Ti6MnSb2 (space group P-62m) was studied in PET-OMat-S (machine-learned potential), where its formation energy equals -0.39 eV/atom. C4H6N4O3S2 (space group P-1) was studied in HSE06+D3(BJ), where its calculated smallest direct gap equals 4.484 eV. Within DFT-LDA, MnPt2Sb (space group I4/mmm) is found to have a volume of 15.6 Å³/atom. Sn3TeS3Se2 (space group P3m1) was studied in HSE06+D3(BJ) (remark: doubtful: it includes the strain energy of another functional's geometry), where its formation energy equals -0.41 eV/atom. Fe2Ni (space group P-3m1) was studied in GGA-PBEsol (remark: doubtful), where its spin polarisation near the Fermi level equals -48.11 %. HfSe3 (space group P2_1/m) ((001) plane strained biaxially by -3%, remaining dimensions unchanged) was studied in TASK, where its onset of strong absorption (10 per μm) equals 1.819 eV, its reflectance at 589 nm equals 34.34 %, its refractive index at 589 nm equals 3.569, its extinction coefficient at 589 nm equals 0.931, its refractive index at 193 nm equals 2.194 and its extinction coefficient at 193 nm equals 1.653. Within HSE06+D3(BJ), C10H24P2O4 (space group C2/m) (ε_[001] = +2%, uniaxial) is found to have a calculated smallest direct gap of 5.053 eV. Within r²SCAN, Ga7P4Sb3 (space group R3m) is found to have a calculated band gap of 0.00 eV. SrAuO2 (space group Cmmm) was studied in MACE-MPA-0 (machine-learned potential) (remark: without LO-TO splitting), where its highest zone-center phonon frequency equals 464 cm-1. cyclohexasulfur (S) was studied in r2SCAN+rVV10, where its onset of strong absorption (10 per μm) equals 3.140 eV, its reflectance at 589 nm equals 21.69 %, its refractive index at 589 nm equals 2.743, its extinction coefficient at 589 nm equals 0.001, its refractive index at 193 nm equals 1.437 and its extinction coefficient at 193 nm equals 1.256. In the lab, S (Fddd) shows a refractive index of 2.038 (native sulphur). AlCo3 (space group Pm-3m) was studied in PBEsol+SOC, where its calculated band gap equals 0.00 eV. La2MnO4 (space group Fmmm) was studied in HSE, where its largest spin moment on one atom equals 4.341 μB. Within GGA-PBEsol, Sr2MgIn3 (space group Cm) is found to have a volume of 29.1 Å³/atom. PtGe (space group P-6m2) was studied in GGA-PBEsol (remark: doubtful: the cell is unstable against strain in DFT), where its elastic constant C11 equals 71.71 GPa, its elastic constant C12 equals 54.33 GPa, its elastic constant C13 equals 108.3 GPa, its elastic constant C33 equals 316.9 GPa and its elastic constant C44 equals -53.02 GPa. C14H8Se2 (space group P2_1/c) (under biaxial strain of +2% in the (100) plane) was studied in r2SCAN+D3(BJ), where its hole mass (harmonic mean over directions) equals 3.058 m_e. Within PET-MAD-S 1.6 (machine-learned potential), Ag4Si2TeSe5 (space group Cm) is found to have a formation energy of -0.27 eV/atom. alpha-Mg2V2O7 ([010] axis strained by -3%, remaining dimensions unchanged) was studied in PET-OMAD-S (machine-learned potential), where its lowest optical phonon at the zone centre (negative if imaginary) equals 107.2 cm⁻¹. Co3PdMn2 (space group Amm2) was studied in GGA-PBEsol (remark: doubtful), where its density equals 9.904 g/cm³, its mean distance to the nearest neighbour equals 2.421 Å, its lattice constant a equals 3.996 Å, its lattice constant b equals 2.503 Å, its lattice constant c equals 13.18 Å and its mean distance from the Mn site to its 12 nearest neighbours equals 2.497 Å. 2H-CuAlO2 (space group P63/mmc) (+1% biaxial strain in the (10-10) plane) was studied in r²SCAN, where its mean electron effective mass equals 0.69 m_e. Within vdW-DF3-opt2, Au3NbSeTe3 (space group R3m) is found to have a hole mass (harmonic mean over directions) of 0.264 m_e. Within MACE-MPA-0 (machine-learned potential), In4GaN4As (space group I-4m2) is found to have a formation energy of 0.00 eV/atom. Mn2FePd9 (space group P-3m1) was studied in HSE, where its calculated band gap equals 0.00 eV. WPtCu (space group I4mm) was studied in AM05, where its density of states within about 0.2 eV of the Fermi level equals 0.469 states/eV per atom and its mean Fermi velocity equals 4.633 10⁵ m/s. Within GGA-PBEsol, CdMoF6 (space group R-3) ((0001) plane strained biaxially by +1.6%, remaining dimensions unchanged) is found to have a net magnetic moment of 0.25 μB/atom. Ta5Nb2 (space group I4/mmm) ((001) plane strained biaxially by -4.5%, remaining dimensions unchanged) was studied in rMS-RPBEl, where its density of states within about 0.2 eV of the Fermi level equals 1.248 states/eV per atom. Within M06-HF, CO2 (space group Cmce) is found to have a calculated band gap of 14.91 eV. Within DFT-LDA, CI3F3Si (space group C2/m) is found to have a mean electron effective mass of 1.19 m_e. Within r²SCAN, triclinic CuWO4 (space group P-1) (pressurized to 6 GPa) (remark: doubtful: the cell's symmetry or starting geometry may have kept it from a lower structure) is found to have a volume of 10.4 Å³/atom. As measured, CuWO4 (P-1) at ambient pressure has a volume of 11.10 Å³/atom (diffraction). Within r²SCAN, In5P2AsSb2 (space group I-4m2) (remark: doubtful: the gap is so narrow that the bands may be crossed or inverted) is found to have a calculated smallest direct gap of 0.096 eV. Nb3VS10 (space group Pm) was studied in HSE, where its calculated band gap equals 1.44 eV. In8Ga3 (space group C2/m) was studied in optB88-vdW (remark: doubtful: it includes the strain energy of another functional's geometry), where its formation energy equals 0.04 eV/atom. MoRu5 (space group Cmmm) (pressurized to 3 GPa) was studied in vdW-DF-cx, where its volume equals 13.7 Å³/atom.